Calculated properties

HSE06 run on MgAl2SnO6 (#146) finished: calculated minimum direct band gap = 5.228 eV
r2SCANh run on magnesium silicide (Mg2Si) (#225), +2.4% [001] uniaxial strain finished: calculated minimum direct band gap = 2.736 eV, E_strained − E_unstrained = 4.527 meV/atom, uniaxial stress σ (positive in tension) = 2.894 GPa; vs observed: unstrained Mg2Si (Fm-3m): smallest direct gap 2.17 eV
LDA run on SnZnTe2 (#160) (remark: doubtful: the gap is so narrow that the bands may be crossed or inverted) finished: calculated minimum direct band gap = 0.498 eV
B1WC run on Ga4NP3 (#156) (remark: doubtful: the k-mesh, or the interpolation on it, may be too coarse) finished: calculated minimum direct band gap = 0.375 eV
HISS run on GaPSSe3 (P1), +1.5% biaxial strain in the (001) plane finished: calculated minimum direct band gap = 3.369 eV
HISS+SOC run on KCdSbCl6 (#149), biaxially strained by -3% in the (0001) plane finished: calculated minimum direct band gap = 4.407 eV, E_strained − E_unstrained = 6.282 meV/atom, half-trace of the in-plane stress tensor (compression negative) = -1.055 GPa
HSE06 run on MgSiSe3 (R-3) finished: calculated minimum direct band gap = 1.836 eV
revM11 run on RbLiCdTe2 (I-4m2), on the lattice of RbLiMgTe2 finished: calculated minimum direct band gap = 6.223 eV
BEEF-vdW run on H2CdO2 (Cm), +3% biaxial strain in the (001) plane, other dimensions held finished: calculated minimum direct band gap = 1.947 eV
GW (G0W0@PBE) run on LiPN2 (#122) finished: calculated minimum direct band gap = 6.178 eV
HSE06 run on KSrHgBi (F-43m) finished: calculated minimum direct band gap = 1.066 eV
r2SCAN+SOC run on InGaAl3As5 (#44) finished: calculated minimum direct band gap = 1.393 eV
MS-PBEl run on CsCdTlCl6 (#149) finished: calculated minimum direct band gap = 2.690 eV
HSE06 run on Zr2TiGeO8 (#44) finished: calculated minimum direct band gap = 3.813 eV
GW (G0W0@r2SCAN) run on AgP2 (P21/c), +2% biaxial strain in the (100) plane finished: calculated minimum direct band gap = 1.252 eV
DD-RSH-CAM run on MgLaNO (#26) finished: calculated minimum direct band gap = 2.602 eV
HSE06 run on InBAl2Sb4 (#82) finished: calculated minimum direct band gap = 1.113 eV, hole effective mass (harmonic mean over directions) = 0.161 m_e
HSEsol run on BaCd2S3 (#71) finished: calculated minimum direct band gap = 1.807 eV
r2SCAN0 run on MgHg2ZnTe4 (#156) finished: calculated minimum direct band gap = 1.753 eV
GW (G0W0@r2SCAN) run on In4AlAs4Sb (R3m), +0.75% shear strain between [1-100] and [11-20] (remark: doubtful: the result may have an error that comes from the set-up or the analysis) finished: calculated minimum direct band gap = 0.520 eV
TM run on InCuHfSe3 (#63) finished: calculated minimum direct band gap = 0.228 eV
LDA run on ScAl4N5 (#119), [100] axis strained by -2.25%, remaining dimensions unchanged finished: calculated minimum direct band gap = 2.412 eV; vs observed: Al0.8Sc0.2N (alloy, P63mc): band gap 5.0 eV (film, absorption edge from spectroscopic ellipsometry)
HSE06 run on ilmenite-type sodium niobium oxide (#148) finished: calculated minimum direct band gap = 5.768 eV; vs observed: NaNbO3 (Pbcm): smallest direct gap 4.45 eV (295 K, spectroscopic ellipsometry)
HSE06 run on RbAuICl (#160) finished: calculated minimum direct band gap = 4.642 eV